{"compound": "CuAg6Bi2", "space_group": "P-62m", "system": "on the lattice of CuAg6Sb2", "method": "DFT (r2SCAN)", "calculated band gap [eV]": 0.00}
{"compound": "CuAs2O6", "space_group": "#2", "system": "at the lattice parameters of CuV2O6", "method": "LC-ωPBE", "calculated band gap [eV]": 8.26}
{"compound": "Al2In3Sc2N7", "space_group": "#107", "method": "DFT-PBEsol", "calculated band gap [eV]": 0.00}
{"compound": "M'-lutetium tantalate", "space_group": "#13", "system": "-1.5% biaxial strain parallel to (010)", "method": "HSE06+BSE", "remark": "doubtful", "binding energy of the lowest direct exciton [eV]": 1.078, "energy of the lowest bright exciton [eV]": 5.245, "onset of strong absorption (10 per μm) [eV]": 5.298, "reflectance at 589 nm [%]": 14.16, "refractive index at 589 nm": 2.207}
{"compound": "BaLuTe2F", "space_group": "P4/mmm", "method": "DFT-PBEsol", "volume [Å³ per atom]": 29.6}
{"compound": "AlAuV2", "space_group": "#139", "system": "at the lattice parameters of Ta2AuAl", "method": "PET-MAD-S 1.6 (machine-learned potential)", "bulk modulus [GPa]": 98}
{"compound": "Z phase (CrNbN)", "system": "+1% axial strain in the [110] direction", "method": "rMS-RPBEl", "density of states within about 0.2 eV of the Fermi level [states/eV per atom]": 0.373, "energy relative to the unstrained cell [meV/atom]": 2.074, "uniaxial stress, positive in tension [GPa]": 6.138}
{"compound": "Si2H2Cl4", "space_group": "P21/c", "system": "at 2 GPa", "method": "HSE06+D3", "longest distance from Si to its first shell of neighbours [Å]": 1.468, "change in volume [%]": -18.05}
{"compound": "ScHgIn2", "space_group": "P4/mmm", "method": "DFT-PBEsol", "density of states within about 0.2 eV of the Fermi level [states/eV per atom]": 0.362, "mean Fermi velocity [10⁵ m/s]": 7.645}
{"compound": "InAgOS", "space_group": "#14", "system": "at the lattice parameters of AgGaOS", "method": "GAM", "mean electron effective mass [electron masses]": 0.36}
{"compound": "Mg2SiO4", "space_group": "P-3m1", "system": "-1.5% uniaxial strain along [1-100]", "method": "rigid-ion Morse (force field)", "volume [Å³ per atom]": 10.7, "measured": "unstrained Mg2SiO4 (Pnma): volume = 10.34 Å³/atom (diffraction)"}
{"compound": "Ir2NbYSb2", "space_group": "#31", "method": "mBEEF", "calculated smallest direct gap [eV]": 1.220}